Simulation summary

[DFT (PBE)] Sc2GaN3 (space group Immm) (remark: without LO-TO splitting): highest phonon wavenumber at q = 0 (without LO–TO splitting) = 578 cm^-1
[PBE+D3(BJ)] 1T-HfSe2 (space group P-3m1): c33 = 47.57 GPa, c44 = 14.62 GPa, Poisson's ratio (Hill) = 0.204
[PBE+U] ScCu2InO4 (scandium copper indium oxide) (space group C2/m, #12): average volume per atom = 13.7 Å³ per atom
[DFT (PBEsol)] Hf2ZrTaSi4 (hafnium zirconium tantalum silicide) (space group Pmm2, #25): average volume per atom = 16.9 Å³ per atom
[DFT (r2SCAN)] PtCuAsS2 (space group Cmc21, #36), uniaxial [010] strain of +2.4%: average volume per atom = 17.7 Å³ per atom [experiment: unstrained PtCuAsS2 (Cmc21): volume = 17.45 Å³/atom (diffraction)]
[PBE+U] Cr2Co3O8 (chromium cobalt oxide) (space group Cmce, #64): lattice parameter along the a axis = 6.008 angstrom, unit-cell parameter b = 11.59 angstrom, cell length c = 8.248 angstrom
[DFT (LDA)] 2H-WSe2 (space group P63/mmc, #194): formation energy from the elements = -0.53 eV atom⁻¹ [experiment: formation enthalpy = -190.2 kJ/mol (298.15 K, third-law evaluation of vapour pressures at 1173-1423 K, uncertainty 10 kJ/mol, Knudsen effusion)]
[PBE+SOC] layered LiNbO2, P = 1.5 GPa: computed band gap = 1.59 eV
[PET-OMAD-S (machine-learned potential)] Pb2SnTiO6 (lead tin titanium oxide) (space group R3m, #160), +2% equibiaxial strain in (0001), other strain components zero: strain energy = 10.52 meV per atom, mean in-plane stress σ_∥ (positive = tensile) = 6.175 GPa
[MACE-MPA-0+D3(BJ) (machine-learned potential)] In3P2As (space group P3m1, #156), P3m1 configuration, 33% heteroatomic pairs: average volume per atom = 26.8 Å³ per atom
[DFT (PBEsol)] Ni3Al intermetallic (space group Fm-3m, #225), P = 6 GPa: lattice parameter along the a axis = 5.544 angstrom, density = 7.915 g/cm³, average distance from each atom to its closest neighbor = 2.401 angstrom, d_min(Al–first shell) = 2.401 angstrom, largest Al–ligand distance in the first coordination shell = 2.401 angstrom, volumetric change = -2.780 % [experiment: Ni3Al (Pm-3m) at ambient pressure: density = 7.5 g/cm³]
[PBE+D3(BJ)] NaH (sodium hydride) (space group Fm-3m, #225), (001) in-plane biaxial strain of -1% (remark: doubtful; without LO-TO splitting): highest phonon wavenumber at q = 0 (without LO–TO splitting) = 601 cm^-1 [experiment: unstrained NaH (Fm-3m): highest zone-centre phonon = 500.3 cm⁻¹ (powder, zone-centre TO phonon)]
[PBE0] ordered In0.5Sc0.5N (space group P3m1, #156), P3m1 configuration, 50% heteroatomic pairs: computed band gap = 3.32 eV
[MACE-MPA-0 (machine-learned potential)] Ni3Pd3Sb2 (nickel palladium antimonide) (space group I-4m2, #119): average volume per atom = 14.9 Å³ per atom
[PBE+D3(BJ)] In3SbS2Se4 (space group Cm, #8), uniaxial [100] strain of +1%: largest In–ligand distance in the first coordination shell = 3.014 angstrom, mean transverse normal strain = -0.261 %
[DFT (PBE)] ordered Sn0.375Ge0.375Si0.25 (space group P3m1, #156) (remark: doubtful): modulus of rigidity (Hill average) = 27.42 GPa, aggregate Young's modulus Y (VRH) = 69.64 GPa, c11 = 92.56 GPa, c12 = 31.86 GPa, c13 = 22.85 GPa, c33 = 114.2 GPa
[DFT (PBEsol)] RbMg4LaAs4 (rubidium magnesium lanthanum arsenide) (space group P2/m, #10): formation energy from the elements = -0.80 eV atom⁻¹
[DFT (PBE)] YInAlN3 (yttrium indium aluminum nitride) (space group P3m1, #156): effective mass of electrons = 0.43 mₑ
[RPBE] CaPbZr2O6 (calcium lead zirconium oxide) (space group I-42m, #121): directional harmonic mean hole mass ⟨1/m_h*⟩⁻¹ = 1.337 mₑ
[DFT (r2SCAN)] Na4CuVO5 (space group Cmcm): largest on-site spin moment = 0.970 μ_B
[PET-OMAD-S+D3(BJ) (machine-learned potential)] BiInSe2Te (space group R3m, #160): c44 = 17.58 GPa, Poisson's ratio (Hill) = 0.345
[SCAN] TaMoS4 (space group P-6m2): computed band gap = 0.00 eV
[DFT (PBEsol)] Zr3TaC4 (zirconium tantalum carbide) (space group Pm-3m, #221): bulk elastic modulus = 263 GPa
[DFT (PBEsol)] PtNiGeSi (space group Pm), +3% biaxial strain in the (100) plane: computed band gap = 0.00 eV
[DFT (PBE)] MoSSe, isolated sheet: in-plane ⟨Y_2D⟩ = 112.7 N/m
[PET-MAD-S 1.6 (machine-learned potential)] rhombohedral Sb (space group R-3m, #166), uniaxial [11-20] strain of +1.5%: average volume per atom = 31.8 Å³ per atom [experiment: unstrained Sb (R-3m): volume = 29.99 Å³/atom (78 K, diffraction)]
[DFT (r2SCAN)] Mo2PtSe2Te4 (space group P3m1, #156) (remark: doubtful: it includes the strain energy of another functional's geometry): formation energy from the elements = -0.23 eV atom⁻¹
[PET-OMAD-S (machine-learned potential)] Sc4AlInN6 (scandium aluminum indium nitride) (space group C2/m, #12), uniaxial [010] strain of +0.5%: average volume per atom = 11.0 Å³ per atom
[DFT (PBEsol)] Y6ScInN8 (yttrium scandium indium nitride) (space group C2/m, #12), uniaxial [100] strain of +3%: directional harmonic mean hole mass ⟨1/m_h*⟩⁻¹ = 0.516 mₑ, strain energy = 11.29 meV per atom, uniaxial stress σ (positive in tension) = 9.002 GPa
[HSE06@PBE] TeO3 (space group R-3c): computed E_g^dir = 2.409 eV
[DFT (PBE)] Sc6Fe16Ge7 (scandium iron germanide) (space group Fm-3m, #225): largest on-site spin moment = 1.370 μ_B
[PBE+U] RbK2Ni2O4 (space group Cmcm): formation energy from the elements = -1.29 eV atom⁻¹